At the hybrid DFT (HSE06) level, tetragonal LiCd2GaTe4 [No. 121] shows a calculated lowest direct band-gap energy E_dir of 2.075 eV. According to hybrid DFT (HSE06), Fe9Al8In4 [P1] has a calculated VBM–CBM gap of 0.00 eV. At the AM05 level, rhombohedral CsNa2As [No. 166] shows a lowest optical-branch frequency at the BZ center (negative for an imaginary mode) of 32.27 cm^-1. At the hybrid DFT (HSE06) level, tetragonal La2ScAlO6 [No. 87] (on the lattice of La2LuAlO6) shows a calculated VBM–CBM gap of 4.93 eV. Experimentally, Li2O (Fm-3m) has a volume of 8.26 Å³/atom (diffraction). According to rigid-ion Morse (force field), orthorhombic Li2O [No. 62] has a cell volume per atom of 7.8 Å3/atom. At the hybrid DFT (HSE06) level, monoclinic Ge3SeSTe [No. 15] shows a calculated VBM–CBM gap of 0.19 eV. At the DFT-PBEsol level, monoclinic Au8Sn3 [No. 12] shows an average distance from the Au site to its 12 nearest neighbors of 3.041 Å. According to BEEF-vdW, orthorhombic MoWTiHf2N5 [No. 44] (remark: doubtful: it includes the strain energy of another functional's geometry) has an E_form of -0.96 eV/atom.